At the HSE06 hybrid DFT level, EuKSiS4 (P21/m, No. 11) shows a computed band gap of 0.31 eV. When EuKSiS4 (P21) is measured, the band gap is 1.72 eV.